First-principles data

| Crystal | Space group | System | measured | Method | Remark | Vacuum work function [eV] |
|---|---|---|---|---|---|---|
| tetragonal FeSe | P4/nmm | isolated sheet, number of layers: 3 | FeSe (P4/nmm): work function 5.05 eV (on the (001) face, by laser photoemission, on a cleaved crystal) | rev-vdW-DF2 | doubtful | 4.58 |
| MnP-type NiSi | - | (100) surface plane, 10.4 Å thick | NiSi (Pnma): work function 4.7 eV | r2SCAN | - | 4.94 |
| TiCoSi | Pnma | (010) surface, 3.7 Å film | - | PBEsol | - | 4.50 |
| fcc Cu | - | (110) surface plane, 8.7 Å thick | work function 4.7 eV (fcc, (110) face) | PBEsol | - | 4.46 |
| TiAl3-type Ga3Nb | - | (100) surface plane, 3.8 Å thick | - | PBE | - | 3.72 |
| orthorhombic CoPW | Pnma | (001) surface plane, 13.4 Å thick | - | r2SCAN | - | 4.33 |
| NaNbS2 | P63/mmc | (10-10) surface, 8.9 Å film | - | PBE | - | 3.99 |
| NbRu2Al | Fm-3m | (110) surface, 4.3 Å film | - | r2SCAN | - | 4.62 |
| tetragonal AuCu2Ti | P4/mmm | (110) surface plane, 8.9 Å thick | - | BLYP | - | 3.81 |
| hexagonal ordered Cd0.5Zn0.5 | P-6m2 | (11-20) surface plane, 10.2 Å thick | - | revPBE | - | 3.51 |
| ferrite (Fe) | - | (001) surface plane, 4.2 Å thick | work function 4.68 eV (bcc, single crystal, (001) face) | PBEsol | - | 3.94 |
| orthorhombic IrO4Ti | Cmmm | (010) surface plane, 6.5 Å thick | - | PBEsol | - | 5.95 |